formula & space group & observed & method & cell volume per atom [Å³ per atom] \\
\hline
barium hexathiohypodiphosphate (Ba₂P₂S₆) & P1̄ & Ba2P2S6 (P21/c): volume = 25.44 Å³/atom (diffraction) & r²SCAN+rVV10 & 25 \\
Hf₂Ti₆N₈Te & P4̄m2 & - & r2SCAN & 11 \\
K8Hg3CdTe4 & Pm-3m & - & r²SCAN+rVV10 & 35 \\
Rh₁₅Pt₉Sn₄ & C2/m & - & r2SCAN & 15 \\
Cu2Si2S5 & Cmc21 & - & r²SCAN+rVV10 & 19 \\
Ti₅N₆ & C2/m & - & r2SCAN & 10 \\
Ti₁₅Sn₄WO₄₀ & P1 & - & r²SCANh & 11 \\
Ba₃ScHfZrO₈F & Amm2 & - & HSE06 & 15 \\
sodium yttrium sulfide (NaYS₂) & R3̄m & volume = 22.49 Å³/atom (302 K, diffraction) & r2SCAN & 23 \\
Cu2BeSnS4 & I-4 & - & HSE06 & 19 \\
TlSbSi₂Se₆ & P1̄ & - & r²SCAN+rVV10 & 30 \\
CuAlF4 & P21/c & - & r2SCAN & 12 \\
Ca₂Pb₃O₈ & C2/m & - & r2SCAN & 15 \\
CsIr4Ga2Si2 & P4/mmm & - & r2SCAN & 19 \\
ThAuIn & F4̄3m & - & r²SCANh & 27 \\
δ-AuSn & P63/mmc & volume = 22.35 Å³/atom (diffraction) & r2SCAN & 23 \\